Computed values

Mg<sub>2</sub>ScPd<sub>3</sub> (space group P4/mmm, no. 123) by DFT (PBEsol) → mean atomic volume 16 Å^3/atom
Ga3BN3P (space group Cm), at 9 GPa by r2SCAN meta-GGA → mean atomic volume 11 Å^3/atom
Sc<sub>4</sub>RhPt<sub>2</sub>Pd (space group R-3m, no. 166) by DFT (PBEsol) → mean atomic volume 17 Å^3/atom
In<sub>3</sub>Al<sub>4</sub>P<sub>4</sub>Bi<sub>3</sub> (space group R3m, no. 160) by MACE-MPA-0 (machine-learned potential) → mean atomic volume 27 Å^3/atom
RuCoO<sub>3</sub> (space group R-3, no. 148) by DFT (PBEsol) → mean atomic volume 9 Å^3/atom
Ca<sub>2</sub>ZnSb<sub>2</sub> (space group C2/m, no. 12) by r2SCAN meta-GGA → mean atomic volume 27 Å^3/atom
Sr<sub>3</sub>Ta<sub>2</sub>O<sub>8</sub> (space group R-3m, no. 166), -1% [1-100] uniaxial strain by MACE-MPA-0 (machine-learned potential) → mean atomic volume 16 Å^3/atom
Y<sub>4</sub>Sc<sub>3</sub> (space group I4/mmm, no. 139) by DFT-LDA → mean atomic volume 26 Å^3/atom
Ni<sub>7</sub>GaAs<sub>2</sub> (space group I4/mmm, no. 139), ε<sub>biax</sub> = +2% in the (001) plane by MACE-MPA-0 (machine-learned potential) → mean atomic volume 13 Å^3/atom
MgZn<sub>3</sub>S<sub>2</sub>Se<sub>2</sub> (space group Fmm2, no. 42) by PET-OMAD-S (machine-learned potential) → mean atomic volume 22 Å^3/atom
Sr<sub>3</sub>Al<sub>3</sub>Ge<sub>2</sub>NbO<sub>14</sub> (space group P321, no. 150) by MACE-MPA-0 (machine-learned potential) → mean atomic volume 14 Å^3/atom
silver thiophosphate (Ag<sub>3</sub>PS<sub>4</sub>) (space group I-42m, no. 121), ε<sub>biax</sub> = -1% in the (001) plane by r2SCAN meta-GGA → mean atomic volume 22 Å^3/atom [experiment: unstrained Ag3PS4 (Pmn21): volume 21.32 Å³/atom (diffraction)]